Lattice constant a, by material and method

MnCr2S4 (Fd-3m): calculated: DFT-PBEsol 9.859 Å | experiment: 10.07 Å (spinel)
Yb3SnO (Pm-3m): calculated: DFT-PBEsol 4.658 Å | experiment: 4.837 Å (diffraction)
alpha-TiCl3 (R-3): calculated: PBE+D3(BJ) 5.944 Å; rev-vdW-DF2 5.952 Å; r2SCAN+D3(BJ) 5.968 Å; r2SCAN+rVV10 5.969 Å | experiment: 6.153 Å (diffraction); 6.12 Å (α, BiI3 type)
K2MnCl6 (Fm-3m): calculated: DFT-r2SCAN 9.674 Å | experiment: 9.645 Å (diffraction)
DyHg (Pm-3m): calculated: DFT-PBEsol 3.688 Å | experiment: 3.676 Å (diffraction)
PbBi6Te10 (R-3m): calculated: PBE+D3(BJ) 4.403 Å | experiment: 4.401 Å (powder X-ray diffraction); 4.406 Å (trigonal); 4.403 Å (diffraction)
sphalerite ZnTe: calculated: DFT-HSE06 6.145 Å; DFT (LDA) 5.996 Å; r2SCAN+rVV10 6.082 Å; DFT-r2SCAN 6.114 Å; PBE0 6.143 Å; optB88-vdW 6.166 Å; DFT-PBEsol 6.068 Å; DFT-PBE 6.18 Å | experiment: 6.1 Å (300 K); 6.104 Å (300 K); 6.101 Å (powder, X-ray diffraction); 6.103 Å (cubic)
RbAu4In6 (P-6m2): calculated: DFT-r2SCAN 8.192 Å | experiment: 8.079 Å (293 K, X-ray diffraction)
La3Cu3Sb4 (I-43d): calculated: DFT-r2SCAN 9.888 Å; DFT-PBEsol 9.747 Å | experiment: 9.83 Å
hexagonal Gd2O2S: calculated: DFT-PBE 3.868 Å; DFT-PBEsol 3.82 Å | experiment: 3.853 Å (293 K, diffraction); 3.851 Å (hexagonal La2O3 type); 3.851 Å (diffraction); 3.85 Å (La2O3 type)
Ti3AlC2 (P63/mmc): calculated: SCAN 3.064 Å; DFT (LDA) 3.028 Å; DFT-PBE 3.079 Å; HSE06+D3 3.016 Å; DFT-PBEsol 3.051 Å; PBE0 3.055 Å; DFT-r2SCAN 3.069 Å; DFT-HSE06 3.056 Å | experiment: 3.07 Å (polycrystal); 3.06 Å (powder, X-ray diffraction); 3.075 Å (312 MAX phase, hexagonal, 300 K, powder XRD); 3.079 Å (polycrystal, Rietveld refinement)
NiAs-type CrTe: calculated: DFT-PBE 4.117 Å; DFT-r2SCAN 4.127 Å; DFT-PBEsol 4.037 Å | experiment: 3.98 Å (NiAs type (B8))
elpasolite Rb2KCrF6: calculated: DFT-PBE 8.965 Å; DFT-PBEsol 8.789 Å; PBE+U 9.004 Å | experiment: 8.817 Å (diffraction)
HfCo3B2 (R-3m): calculated: DFT-PBE 8.35 Å | experiment: 8.382 Å (polycrystal, powder XRD)
Ruddlesden-Popper Ba2SnO4 (I4/mmm): calculated: DFT-PBEsol 4.153 Å; DFT-r2SCAN 4.159 Å; DFT-HSE06 4.154 Å; DFT-PBE 4.21 Å; DFT (LDA) 4.103 Å | experiment: 4.141 Å (powder); 4.143 Å (neutron powder diffraction)
zinc-blende BN: calculated: DFT-HSE06 3.596 Å; DFT-r2SCAN 3.61 Å; PBE0 3.597 Å; HSEsol 3.584 Å; DFT (LDA) 3.581 Å; DFT-PBEsol 3.607 Å; r2SCAN-L 3.619 Å; DFT-PBE 3.624 Å | experiment: 3.615 Å (zincblende, 298 K); 3.616 Å (cubic, 300 K); 3.62 Å (cubic); 3.616 Å (zincblende, X-ray powder diffraction)